DFT results

We ran SOGGA on Sc4AgHg2In [R-3m, No. 166] and found that its V/N is 20.6 A^3/atom.
We ran GFN1-xTB (tight binding) on Ag4Cl2IBr [I-4] and found that its V/N is 30.7 A^3/atom.
We ran GGA-PBEsol on Hg2ZnSe2Te [I-4m2, No. 119] (remark: doubtful) and found that its V/N is 28.3 A^3/atom.
When chalcopyrite magnesium silicon phosphide is calculated with GGA-PBEsol, the V/N is 20.7 A^3/atom. In the lab, it shows a volume of 20.65 Å³/atom (diffraction).
When RuPt [Pm-3m, No. 221] is calculated with GGA-PBEsol, the V/N is 14.5 A^3/atom.
When Sr2Cu2O5 [Pbam, No. 55] (uniaxial strain ∥ [100]: +1.2%) is calculated with HSE, the V/N is 12.4 A^3/atom.
When TaFeSb [P63mc, No. 186] is calculated with GGA-PBEsol, the V/N is 16.5 A^3/atom.
When rock-salt rubidium fluoride is calculated with PBEsol+D3(BJ), the V/N is 21.1 A^3/atom. Measurements on it find a volume of 22.43 Å³/atom (diffraction).
We ran r²SCAN on MnPd3Ni4 [I4/mmm, No. 139] and found that its V/N is 12.7 A^3/atom.
We ran GGA-PBEsol on NaCuHgSiS4 [I-4] and found that its V/N is 21.1 A^3/atom.
When cesium silver bismuth chloride double perovskite [Fm-3m, No. 225] is calculated with SevenNet-0 (machine-learned potential), the V/N is 32.9 A^3/atom. Experiment gives Cs2AgBiCl6 (Fm-3m) a volume of 31.43 Å³/atom (293 K, diffraction).
We ran GGA-PBEsol on FeNi7 [P-6m2] and found that its V/N is 10.5 A^3/atom.
We ran r2SCAN+D4 on MgZnGa2Al2O8 [Imm2, No. 44] ((001) plane strained biaxially by -1.5%) and found that its V/N is 9.7 A^3/atom.
When ludlockite PbFe4As10O22 ((001) plane strained biaxially by +1%) is calculated with r2SCAN+rVV10 (remark: not the ground state), the V/N is 14.8 A^3/atom. Measurements on unstrained PbFe4As10O22 (P-1) find a volume of 15.02 Å³/atom (diffraction).
When Sr4MgZn3Ge4 [C2/m, No. 12] is calculated with GGA-PBEsol, the V/N is 24.4 A^3/atom.
We ran MACE-MPA-0 (machine-learned potential) on NbMoW5 [Cm, No. 8] ((001) plane strained biaxially by +1.5%) and found that its V/N is 16.5 A^3/atom.